DFT results

C₁₀H₈N₂OS₂ in P1̄, no. 2 by r²SCAN+rVV10 => cell volume per atom 10.5 Å³ per atom [experiment: volume = 11.29 Å³/atom (293 K, diffraction)]
Zn₂TiF₈ in C2/m, no. 12 by r2SCAN meta-GGA => cell volume per atom 11.8 Å³ per atom
MoIr₅ in Cmmm, no. 65 by r2SCAN meta-GGA => cell volume per atom 14.4 Å³ per atom
Ba₂PdPaO₆ in P4/mmm, no. 123 by r2SCAN meta-GGA => cell volume per atom 15.6 Å³ per atom
Ca₂ScTaN₄ in P2/m, no. 10 by r2SCAN meta-GGA => cell volume per atom 12.4 Å³ per atom
LaY₃ in Cmcm, no. 63 by r2SCAN meta-GGA => cell volume per atom 35.0 Å³ per atom
Tl₂ThSnS₄ in P2/m, no. 10 by r²SCAN+rVV10 => cell volume per atom 27.6 Å³ per atom
Fr₂KYbCl₆ in Fm3̄m, no. 225 by r²SCAN+rVV10 => cell volume per atom 33.6 Å³ per atom
lithium yttrium bromide in C2, no. 5 by r²SCAN+rVV10 => cell volume per atom 25.6 Å³ per atom
C₈H₂₀ClCrNO₃ in C2, no. 5 by r²SCAN+rVV10 => cell volume per atom 8.3 Å³ per atom [experiment: volume = 9.23 Å³/atom (296 K, diffraction)]
Li₄CrF₆ in P2₁/c, no. 14 by r²SCAN+U => cell volume per atom 9.7 Å³ per atom
AgSnP2Se6 in C2 by r²SCAN+rVV10 => cell volume per atom 25.2 Å³ per atom
Pr12C6I17 in C2/c by r²SCAN+rVV10 => cell volume per atom 34.1 Å³ per atom [experiment: volume = 33.56 Å³/atom (diffraction)]
ScNi₂Ge in P6₃/mmc, no. 194 by r2SCAN meta-GGA => cell volume per atom 14.1 Å³ per atom
Y₃Zn₃Ga in Imm2, no. 44 by r2SCAN meta-GGA => cell volume per atom 22.1 Å³ per atom
Ca₂Al₇ in R3̄m, no. 166 by r2SCAN meta-GGA => cell volume per atom 20.1 Å³ per atom
C₄H₆N₁₀ in P2₁/c, no. 14 by r²SCAN+rVV10 => cell volume per atom 8.8 Å³ per atom [experiment: volume = 9.22 Å³/atom (193 K, diffraction)]
Sr16Fe16O43 in P-1 by r²SCAN+U => cell volume per atom 12.6 Å³ per atom
ScZrSe in Cmcm, no. 63 by r2SCAN meta-GGA => cell volume per atom 21.9 Å³ per atom
MnAlF₅ in Immm, no. 71 by r²SCAN+U => cell volume per atom 12.2 Å³ per atom [experiment: MnAlF5 (Cmcm): volume = 12.03 Å³/atom (diffraction)]
Ag₂USb₂S₆ in C2/m, no. 12 by r2SCAN meta-GGA => cell volume per atom 24.2 Å³ per atom
Rb₃UF₈ in I4/mmm, no. 139 by r²SCAN+U => cell volume per atom 19.2 Å³ per atom
Ca₈Mg₂Cu in C2/m, no. 12 by r2SCAN meta-GGA => cell volume per atom 34.7 Å³ per atom
Sc(NH3)2Cl3 in P-1 by r²SCAN+rVV10 => cell volume per atom 13.2 Å³ per atom [experiment: volume = 13.80 Å³/atom (diffraction)]